Calculated properties

Compound, Space group, Case, Method, Remark, Result, expt.
ZnSc2Hf, "P4/mmm, tetragonal", -, r²SCAN, -, ρλ perpendicular to the c-axis 12.22 10⁻¹⁶ Ω m²; c-axis resistivity scaling figure of merit (ρ0λ) 40.97 10⁻¹⁶ Ω m², -
blue gold (AuIn2), -, under biaxial strain of +1% in the (110) plane, r²SCAN, -, atomic volume 24 Å³/atom, unstrained AuIn2 (Fm-3m): volume = 22.91 Å³/atom (diffraction)
LuSc3O6, R3, on the lattice of LaSc3O6, LDA, -, calculated energy band gap 4.0 eV, -
InBNP, P3m1, at 5 GPa, HSE06, -, atomic volume 13 Å³/atom, -
TaVPt2Al2, "P-4m2, tetragonal", -, r2SCAN+SOC, -, enthalpy of mixing ΔH_mix from the F-43m end members TaPtAl and VPtAl 14.54 meV atom⁻¹, -
TaVNi6, "Cmmm, orthorhombic", -, HSE06, -, K0 240 GPa, -
Mg4HfAg, "P4/mmm, tetragonal", -, r2SCAN+rVV10, doubtful: it relaxed to a cell whose proportions differ from the given one's by over 8%, atomic volume 20 Å³/atom, -
CaB2SiO6, "R-3, rhombohedral", under biaxial strain of +2% in the (11-20) plane, MACE-MPA-0 (machine-learned potential), -, strain energy 6.718 meV atom⁻¹; mean in-plane stress σ∥ (positive = tensile) 5.381 GPa, -